First-principles data

1. VMoN$_2$ (space group P$\bar{3}$m1, trigonal), (10$\bar{1}$0) facet, 4.8 Å slab: r2SCAN meta-GGA work function 4.55 eV
2. SiC (space group P6$_3$/mmc, hexagonal), (10$\bar{1}$0) facet, 5.0 Å slab: GGA-PBE work function 5.79 eV; vs lab value: SiC (phase not stated): work function 3.5 eV (effective Richardson value, thermionic emission)
3. TaNb2C3 (space group Immm), (010) surface, 4.4 Å film: GGA-PBEsol work function 3.44 eV
4. PtCrSb2, (10-10) film, about 7 Å thick: GGA-PBEsol work function 4.74 eV
5. NbCrN (space group P4/nmm), (100) surface, 4.5 Å film: DFT-LDA (remark: doubtful) work function 4.35 eV
6. rutile RuO$_2$, (001) facet, 20.1 Å slab: GGA-PBEsol work function 4.39 eV; vs lab value: RuO2 (P42/mnm): work function 4.95 eV (uniformly oxidised above 600 C)
7. FeCoNi (space group I4mm, tetragonal), (100) facet, 6.2 Å slab: GGA-PBE work function 4.34 eV
8. PdSi (space group P4/nmm, tetragonal), (101) facet, 11.3 Å slab: GGA-PBE work function 4.68 eV
9. B2 NiAl (space group Pm-3m), (110) surface, 8.2 Å film: r2SCAN meta-GGA work function 4.81 eV; vs lab value: work function 4.81 eV (CsCl structure (B2), (110) face, photoemission low-energy cutoff)
10. HfNb$_2$CN$_2$ (space group Immm, orthorhombic), (001) facet, 18.8 Å slab: GGA-PBEsol work function 3.35 eV
11. hexagonal close-packed Ru, (11$\bar{2}$0) facet, 9.5 Å slab: DFT-LDA work function 4.83 eV; vs lab value: Ru (P63/mmc): work function 4.75 eV
12. NiSi2 (space group Fm-3m), (111) surface, 12.4 Å film: GGA-PBE work function 4.55 eV; vs lab value: NiSi2 (Fm-3m): work function 5.03 eV